{"formula": "ZnIn2O4 (zinc indate)", "sg": "R3m", "xc": "LDA+U", "volume per atom [Å³/atom]": 12}
{"formula": "Rh2CdGa3", "sg": "Fmmm", "xc": "DFT (PBEsol)", "near-Fermi-level density of states (DOS, window half-width ≈ 0.2 eV) [states/eV per atom]": 0.461, "G_VRH [GPa]": 52.20, "E_VRH [GPa]": 137.5, "Voigt-Reuss-Hill Poisson ratio ν_VRH": 0.317, "isotropic aggregate VP [km s⁻¹]": 4.851, "isotropic aggregate VS [km s⁻¹]": 2.510}
{"formula": "SbOF (antimony(III) oxyfluoride)", "sg": "P21", "xc": "rVV10", "lattice parameter c [angstrom]": 6.195, "calculated density [g/cc]": 5.350, "mean nearest-neighbour distance [angstrom]": 2.062, "mean bond length at the Sb site for 3-fold coordination [angstrom]": 2.078}
{"formula": "CsRbLiInH6", "sg": "P3m1", "xc": "r2SCAN meta-GGA", "lattice constant a [angstrom]": 6.207, "lattice parameter c [angstrom]": 5.134, "calculated density [g/cc]": 3.357, "mean nearest-neighbour distance [angstrom]": 2.198, "distance from lithium to the closest atom in its first coordination shell [angstrom]": 2.049, "longest Li–X distance (X = first-shell neighbor) [angstrom]": 2.054}
{"formula": "GaB3N4", "sg": "Cm", "xc": "PET-OMAD-S (machine-learned potential)", "volume per atom [Å³/atom]": 7}
{"formula": "Ca4BiTe2Br", "sg": "I4/mmm", "xc": "r2SCAN meta-GGA", "mean electronic dielectric constant ε∞": 6.356, "directionally averaged long-wavelength refractive index": 2.521}
{"formula": "Mg6GeO8", "sg": "Fm-3m", "xc": "TASK", "hole eff. mass (directional harmonic avg.) [m_e]": 1.377}
{"formula": "Co2ZnGe2", "sg": "P-3m1", "xc": "HISS", "min. optical phonon freq. at Γ (imag. as negative) [1/cm]": 147.1}
{"formula": "InAlN2", "sg": "P-4m2", "xc": "DFT (PBEsol)", "remark": "doubtful", "mean electronic dielectric constant ε∞": 6.391, "mean κ_lat (T = 300 K) [W/(m·K)]": 104.2, "phonon thermal conductivity perpendicular to the c-axis at room temperature [W/(m·K)]": 117.7, "κph ∥ c at room temperature [W/(m·K)]": 77.31, "orientation-averaged phonon thermal conductivity at room temperature for isotopically pure material [W/(m·K)]": 105.4, "directionally averaged long-wavelength refractive index": 2.528}
{"formula": "PbGe3", "sg": "I-42d", "xc": "DFT-LDA", "near-Fermi-level density of states (DOS, window half-width ≈ 0.4 eV) [states/eV per atom]": 0.117}
{"formula": "Ga2Al3N5", "sg": "I4/mmm", "xc": "DFT (PBEsol)", "calculated band-gap energy [eV]": 1.9, "measured": "Ga2Al3N5 (alloy, P63mc): band gap 5.0 eV (film, 10 K, band-edge photoluminescence peak)"}
{"formula": "AgScI4", "sg": "I-4", "case": "under 3 GPa", "xc": "WC", "calculated band-gap energy [eV]": 2.1}
{"formula": "Cu2P", "sg": "Fm-3m", "xc": "PET-OMAD-S (machine-learned potential)", "remark": "without LO-TO splitting", "ω_max(Γ) [1/cm]": 289}
{"formula": "CdAlInSeTe3", "sg": "P1", "xc": "MS0", "electron effective mass [m_e]": 0.18}
{"formula": "MnIrCoGe", "sg": "F-43m", "case": "at 9 GPa", "xc": "PBEsol+SOC", "net magnetization [μB/atom]": 1.2}
{"formula": "TaW3", "sg": "Immm", "xc": "DFT (PBEsol)", "enthalpy of formation [eV atom⁻¹]": -0.1}
{"formula": "Pd2Si", "sg": "I4/mmm", "xc": "vdW-DF2", "enthalpy of formation [eV atom⁻¹]": -0.2, "measured": "Pd2Si (P-62m): formation enthalpy -0.828 eV/atom (298 K)"}
{"formula": "LiGaSn", "sg": "Fmmm", "xc": "DFT (PBEsol)", "remark": "without LO-TO splitting", "ω_max(Γ) [1/cm]": 470}
{"formula": "PtZn2Cu4", "sg": "I4/mmm", "xc": "MACE-MPA-0 (machine-learned potential)", "C44 [GPa]": 61.66, "Voigt-Reuss-Hill Poisson ratio ν_VRH": 0.331, "isotropic aggregate VP [km s⁻¹]": 4.361, "isotropic aggregate VS [km s⁻¹]": 2.191, "ΘD (elastic) [K]": 300.2}
{"formula": "Y2ScPt6Pd3", "sg": "C2/m", "xc": "DFT (PBEsol)", "volume per atom [Å³/atom]": 16}
{"formula": "Na2GeMoN4", "sg": "I-4", "case": "+1.6% [001] uniaxial strain", "xc": "r2SCAN meta-GGA", "volume per atom [Å³/atom]": 14}
{"formula": "PbZrO3 (lead zirconate)", "sg": "R-3c", "case": "at the lattice parameters of BaZrO3", "xc": "HSE06 hybrid DFT", "remark": "doubtful: two programs disagree under PBEsol", "mean nearest-neighbour distance [angstrom]": 2.223}
{"formula": "zinc-blende AlP", "sg": "F-43m", "xc": "DFT (PBEsol)", "low-frequency dielectric constant": 11, "measured": "static permittivity 9.8 (compilation)"}
{"formula": "Mg4VO5", "sg": "I4/m", "xc": "r2SCAN meta-GGA", "remark": "not the ground state", "volume per atom [Å³/atom]": 9}
{"formula": "Ti4NbVSi4", "sg": "P4/m", "xc": "HSE06 hybrid DFT", "isotropic aggregate VP [km s⁻¹]": 7.972, "isotropic aggregate VS [km s⁻¹]": 4.676, "ΘD (elastic) [K]": 629.5}
{"formula": "Rb2CaCd2O4", "sg": "C2/m", "xc": "r2SCAN meta-GGA", "volume per atom [Å³/atom]": 19}
{"formula": "Cs2CuAuO4", "sg": "Amm2", "xc": "r2SCAN meta-GGA", "min. optical phonon freq. at Γ (imag. as negative) [1/cm]": 46.44}
{"formula": "ScInSSe", "sg": "R3m", "xc": "r2SCAN meta-GGA", "min. optical phonon freq. at Γ (imag. as negative) [1/cm]": 46.45}
{"formula": "RuCu3", "sg": "Pm-3m", "xc": "DFT (PBEsol)", "remark": "without LO-TO splitting", "ω_max(Γ) [1/cm]": 251}
{"formula": "MgHg3S2SeTe", "sg": "Cm", "xc": "r2SCAN+D4+SOC", "remark": "doubtful: the gap is so narrow that the bands may be crossed or inverted", "calculated band-gap energy [eV]": 0.0}
{"formula": "body-centered tetragonal indium", "xc": "DFT (PBEsol)", "volume per atom [Å³/atom]": 26, "measured": "volume 25.49 Å³/atom (diffraction)"}
{"formula": "MgCd5Se4Te2", "sg": "P31m", "xc": "PET-OMat-S+D3(BJ) (machine-learned potential)", "remark": "without LO-TO splitting", "ω_max(Γ) [1/cm]": 269}